DFT-PBEsol gives cubic WC ((110) biaxial strain, ε = -0.5%) (remark: without LO-TO splitting) a top optical phonon of 444 cm-1.

rSCAN gives trigonal WMoN2 (tungsten molybdenum nitride) (P-3m1, No. 164) a density of states within about 0.2 eV of the Fermi level of 0.420 states/eV per atom and a mean Fermi velocity of 7.622 10⁵ m/s.

DFT-r2SCAN predicts that tetragonal AlB3N4 (P-4m2, No. 115) ((110) biaxial strain, ε = +1.5%) has a mean electron mass of 0.46 m_e.

MACE-MPA-0 (machine-learned potential) gives rhombohedral MgSnAs2 (magnesium tin arsenide) (R3m, No. 160) (-3% [0001] uniaxial strain) a volume of 28.2 Å³/atom.

DFT-PBE predicts that Fe5Co2 (Fmmm) (+2.4% biaxial strain in the (001) plane) has a net moment of 2.31 μB/atom.

BLYP predicts that tetragonal SrCaTi2O6 (strontium calcium titanium oxide) (I-42m, No. 121) ((001) biaxial strain, ε = -3.6%) has a hole mass (harmonic mean over directions) of 0.877 m_e.

SCAN predicts that VTa2CN2 (P3m1) has a density of states within about 0.2 eV of the Fermi level of 0.460 states/eV per atom.

DFT-r2SCAN gives a sheet of TiBr2 (+2.4% uniaxial strain along a shortest lattice vector) an electron affinity of 4.32 eV.

DFT-PBE predicts that Ta2IrAl (Pmmm) has a density of states within about 0.2 eV of the Fermi level of 0.630 states/eV per atom and a mean Fermi velocity of 4.135 10⁵ m/s.

PBE+U predicts that GdRu6GaGe5 (P6mm) has a lattice constant a of 5.475 Å and a lattice constant c of 8.035 Å.

DFT-r2SCAN predicts that a two-dimensional (2D) nanosheet of PtTa2S4Se2 (remark: doubtful: it includes the strain energy of another functional's geometry) has an energy of formation of -0.90 eV/atom.

PBEsol+D3(BJ) predicts that monoclinic InAlGa2S6 (indium aluminum gallium sulfide) (Cm, No. 8) (+0.75% [010] uniaxial strain) has a computed band gap of 1.36 eV.

DFT (LDA) predicts that orthorhombic TlAg2I3 (thallium silver iodide) (Cmcm, No. 63) (in the CsAg2I3 lattice) has a computed band gap of 2.11 eV.

DFT-PBE predicts that Ti3Pb2S2 (R-3m) (remark: doubtful: it includes the strain energy of another functional's geometry) has an energy of formation of -0.57 eV/atom.

DFT-PBEsol predicts that orthorhombic Ga3PAsSb (Imm2, No. 44) ((001) biaxial strain, ε = +1%) has a lattice constant a of 4.097 Å, a lattice constant b of 4.098 Å, a lattice constant c of 17.04 Å, a density of 5.070 g/cm³, a mean distance to the nearest neighbour of 2.465 Å and a shortest distance from Ga to its first shell of neighbours of 2.416 Å.

DFT-PBEsol gives orthorhombic BaTiSe2H2 (Pmm2, No. 25) a hole mass (harmonic mean over directions) of 0.343 m_e.

DFT (LDA) gives trigonal TiCr3Al2C2 (titanium chromium aluminum carbide) (P3m1, No. 156) (+2.4% strain along [11-20], no Poisson relaxation) a density of states within about 0.2 eV of the Fermi level of 0.620 states/eV per atom.

DFT-PBEsol gives monoclinic Ir2Ni2SiGe3 (Pm, No. 6) ((001) biaxial strain, ε = +3%) a density of states within about 0.2 eV of the Fermi level of 0.315 states/eV per atom, an energy relative to the unstrained cell of 20.47 meV/atom and a mean in-plane stress, positive in tension of 7.588 GPa.

DFT (LDA) gives rhombohedral GaAlO3 (gallium aluminum oxide) (R3m, No. 160) (remark: doubtful: it relaxed to a cell whose proportions differ from the given one's by over 8%) a volume of 9.6 Å³/atom.

GFN1-xTB (tight binding) gives monoclinic Al4PAs3 (Pm, No. 6) (remark: without LO-TO splitting) a top optical phonon of 398 cm-1.

mBJ predicts that monoclinic Cu2InGaO4 (copper indium gallium oxide) (C2/m, No. 12) has a mean electron mass of 0.56 m_e.

DFT-PBEsol gives Ta2MoSi6 (C222) a density of states within about 0.2 eV of the Fermi level of 0.316 states/eV per atom.

WC gives wurtzite InAs a volume of 28.1 Å³/atom. In the lab, InAs (F-43m) shows a volume of 27.79 Å³/atom (diffraction).

DFT-PBE predicts that hexagonal LaIr3Ge2 (lanthanum iridium germanide) (P6/mmm, No. 191) (+3% [1-100] uniaxial strain) (remark: without LO-TO splitting) has a top optical phonon of 255 cm-1.

DFT-PBEsol gives hexagonal TaNbN2 (tantalum niobium nitride) (P-6m2, No. 187) ((10-10) biaxial strain, ε = +2.4%) a density of states within about 0.2 eV of the Fermi level of 0.187 states/eV per atom, a mean Fermi velocity of 4.165 10⁵ m/s, an energy relative to the unstrained cell of 24.40 meV/atom and a mean in-plane stress, positive in tension of 15.61 GPa.

DFT-r2SCAN gives monoclinic Ba5Fe2Cr3O14 (barium iron chromium oxide) (Cm, No. 8) a largest spin moment on one atom of 3.890 μB.

MACE-MPA-0 (machine-learned potential) gives cubic KFe2S6 (potassium iron sulfide) (Fd-3m, No. 227) (pressurized to 2 GPa) (remark: not the ground state) a volume of 19.4 Å³/atom.

GLLB-SC predicts that monoclinic Cd2SSe (Cm, No. 8) (strained +3% in shear between [100] and [010]) has a hole mass (harmonic mean over directions) of 0.375 m_e.

DFT (LDA) gives PbZn4SeTe4 (R3m) (remark: doubtful: the gap is so narrow that the bands may be inverted) a mean electron mass of 0.58 m_e.

DFT (LDA) predicts that orthorhombic CaTaNb2O6 (calcium tantalum niobium oxide) (Amm2, No. 38) has a volume of 12.1 Å³/atom.

DFT-PBE predicts that orthorhombic Al4P3Sb (Amm2, No. 38) has a volume of 23.0 Å³/atom.

DFT-r2SCAN gives monoclinic In3AlN4 (indium aluminum nitride) (Pm, No. 6) (-0.75% [010] uniaxial strain) a computed band gap of 0.63 eV.